First-principles data

formula  space group  case  theory  remark  result  expt.
FeSi-type RuSi  No. 198  at a pressure of 4.5 GPa  GW (G0W0@PBE)  doubtful: the step to a band edge, which was taken from another method's bands, may not hold here  theoretical energy gap 0.33 eV  RuSi (P213) at ambient pressure: band gap = 0.26 eV (electrical transport)
Cd4HgTe5  Cm  -  SCAN  doubtful: it includes the strain energy of another functional's geometry  ΔE_f -0.42 eV per atom  -
NaLaRu2O6  Amm2  -  MACE-MPA-0 (machine-learned potential)  -  compression modulus 137 GPa  -
monoclinic In₂HfWO₇  No. 8  -  LDA  doubtful: it includes the strain energy of another functional's geometry  ΔE_f -2.31 eV per atom  -
hexagonal WMoS₄  No. 187  -  rVV10  -  theoretical direct gap E_g,dir 1.551 eV  Mo0.5W0.5S2 (alloy, 2H, P63/mmc): smallest direct gap = 1.94 eV (80 K, reflectance spectroscopy)
1T-TiSe2  P-3m1  -  PBE+D3(BJ)  -  ρ_calc 5.551 g/cm3; average nearest-neighbor distance 2.540 Å; a 3.482 Å; c-axis lattice parameter 5.862 Å; mean Ti-site bond distance (CN = 6) 2.540 Å  density = 5.26 g/cm³ (hexagonal), a = 3.527, c = 5.994 Å (1T, normal (high-temperature) phase)
tetragonal In₂GaAlSb₄  No. 115  -  PBE0  -  theoretical direct gap E_g,dir 1.349 eV  -
monoclinic Pb₂HfGeN₄  No. 8  +3% [100] uniaxial strain  MACE-MPA-0 (machine-learned potential)  -  energy difference ΔE with respect to the unstrained lattice 4.479 meV/atom; axial stress under uniaxial loading (tensile positive) 2.799 GPa  -
monoclinic In₂PAs  No. 8  (001) in-plane biaxial strain of -0.8%  GFN1-xTB (tight binding)  -  atomic volume 27.0 Å³/atom  -
tetragonal Al₂AsSb  No. 115  (001) in-plane biaxial strain of -2%  PBE  without LO-TO splitting  maximum zone-center phonon frequency (no LO-TO splitting) 360 cm⁻¹  -
L10 NiFe  P4/mmm  -  PBEsol  doubtful: it includes the strain energy of another functional's geometry  structural energy difference relative to the C2/m form -59.05 meV/atom  -
tetragonal LiCd  No. 123  keeping the LiZn lattice  PBEsol  -  density of states within about 0.2 eV of the Fermi energy 0.249 states/eV per atom; mean magnitude of the group velocity on the Fermi surface 12.23 10⁵ m/s  -
NbHf2MoC4  Cmm2  on the lattice of NbW2MoC4  rSCAN  -  density of states within about 0.2 eV of the Fermi energy 0.574 states/eV per atom  -
rhombohedral TiTa  No. 166  -  PBEsol  doubtful: it includes the strain energy of another functional's geometry  ΔE_f 0.16 eV per atom  -
rhombohedral K₄CrPtF₁₂  No. 166  -  PBE  doubtful: the average over energy may be far from the value at the Fermi level itself, and can even change the other way  near-E_F spin polarization 97.94 %  -
cubic CsRbPtCl₆  No. 216  at a pressure of 4 GPa  PET-MAD-S 1.6 (machine-learned potential)  without LO-TO splitting  maximum zone-center phonon frequency (no LO-TO splitting) 353 cm⁻¹  -
AlB2-type ScB₂  -  -  PBEsol  -  a 3.125 Å; c-axis lattice parameter 3.479 Å; ρ_calc 3.756 g/cm3; average nearest-neighbor distance 2.038 Å; d_min(B–first shell) 1.804 Å; longest center-to-vertex distance in the B coordination polyhedron 1.804 Å  a = 3.146, c = 3.518 Å (hexagonal), density = 3.642 g/cm³ (AlB2 type)
monoclinic SiGe₂N₄  No. 11  +3% (010) biaxial strain, out-of-plane dimension fixed  PBEsol  doubtful  hole effective mass m_h* harmonically averaged over directions 4.180 mₑ  -
SrFe2ZrO6  R32  -  rigid-ion Morse (force field)  -  atomic volume 11.4 Å³/atom  -
cubic K₂ScCuI₆  No. 225  -  PET-OMat-S (machine-learned potential)  -  ΔE_f -1.14 eV per atom  -
hexagonal GaAs  No. 194  -  PET-OMat-S (machine-learned potential)  -  lowest zone-center optical phonon frequency (negative if imaginary) 80.79 cm⁻¹  -
rhombohedral Hf₃Zr₂CN₄  No. 160  +2% (10-10) biaxial strain, out-of-plane dimension fixed  PBEsol  -  density of states within about 0.2 eV of the Fermi energy 0.316 states/eV per atom; energy difference ΔE with respect to the unstrained lattice 17.64 meV/atom; average in-plane normal stress (+ tensile, − compressive) 11.75 GPa  -
antifluorite Mg₂Ge  No. 225  keeping the Mg₂Si lattice  r²SCAN  without LO-TO splitting  maximum zone-center phonon frequency (no LO-TO splitting) 269 cm⁻¹  -
cubic Ag₃NbS₄  No. 215  -  PBEsol  -  atomic volume 26.1 Å³/atom  -
trigonal AlVC₂  No. 156  -  PBEsol  -  atomic volume 10.5 Å³/atom  -
trigonal Al₄TeSe₂S  No. 156  -1.6% [1-100] uniaxial strain  HSE06@PBE  -  theoretical direct gap E_g,dir 1.843 eV  -
orthorhombic K₂SnBr₃I₃  No. 42  -  PBE  without LO-TO splitting  maximum zone-center phonon frequency (no LO-TO splitting) 197 cm⁻¹  -
Ge2Sb2S5  Cm  +2% biaxial strain in the (001) plane  PBEsol  -  energy difference ΔE with respect to the unstrained lattice 5.546 meV/atom; average in-plane normal stress (+ tensile, − compressive) 1.928 GPa  -
trigonal LuYO₃  No. 156  (0001) in-plane biaxial strain of +2%  HSE06  -  theoretical energy gap 5.81 eV  -
trigonal CdMn₃Te₄  No. 164  -  MACE-MPA-0 (machine-learned potential)  -  compression modulus 42 GPa  -
wurtzite MgSe  -  -  PBE  -  atomic volume 26.9 Å³/atom  -
monoclinic Pt₃Zn₃Ge₂  No. 6  -  PBEsol  -  a 5.443 Å; lattice constant b 3.973 Å; c-axis lattice parameter 5.768 Å; ρ_calc 12.34 g/cm3; average nearest-neighbor distance 2.535 Å; lattice angle β of the conventional cell 90.79 °  -